DFT results

V2CO (P-6m2) by DFT-PBE => volume 9.0 Å³ per atom
orthorhombic Sr₂BiNbO₆ (Amm2, No. 38) by r²SCAN+rVV10 => volume 22.4 Å³ per atom
orthorhombic SiC (Pmm2, No. 25), +4.5% biaxial strain in the (100) plane by GFN1-xTB (tight binding) (remark: doubtful: it relaxed to a cell whose proportions differ from the given one's by over 8%) => volume 11.9 Å³ per atom [lab value: unstrained SiC (R3m): volume 10.33 Å³/atom (diffraction)]
monoclinic In₈P₃As₂Sb₃ (Pm, No. 6), -1.5% biaxial strain in the (100) plane by SevenNet-0 (machine-learned potential) => volume 30.4 Å³ per atom
tetragonal NaLuBiI (P4/mmm, No. 123) by PBE+D3(BJ) => volume 30.1 Å³ per atom
monoclinic Co₂Ag₃Cu (P2/m, No. 10) by EAM (force field) => volume 14.5 Å³ per atom
orthorhombic Mo₃WSe₈ (Pmm2, No. 25), -0.75% biaxial strain in the (010) plane by PBE+D3(BJ) => volume 19.5 Å³ per atom
ZrO2 (Pca21), +2% biaxial strain in the (001) plane by LAK => volume 12.1 Å³ per atom [lab value: unstrained ZrO2 (Pca21): volume 11.28 Å³/atom (diffraction)]
tetragonal Cs₆CoZnCl₁₀ (I-42m, No. 121), at 4.5 GPa by MACE-MPA-0 (machine-learned potential) => volume 29.3 Å³ per atom
cubic Rb₂LuAgI₆ (Fm-3m, No. 225) by DFT-PBEsol => volume 40.5 Å³ per atom
trigonal TaWSSe₃ (P3m1, No. 156) by rVV10 => volume 21.3 Å³ per atom
WMoS4 (R3m), +2% uniaxial strain along [11-20] by GFN1-xTB (tight binding) (remark: doubtful: it relaxed to a cell whose proportions differ from the given one's by over 8%) => volume 17.4 Å³ per atom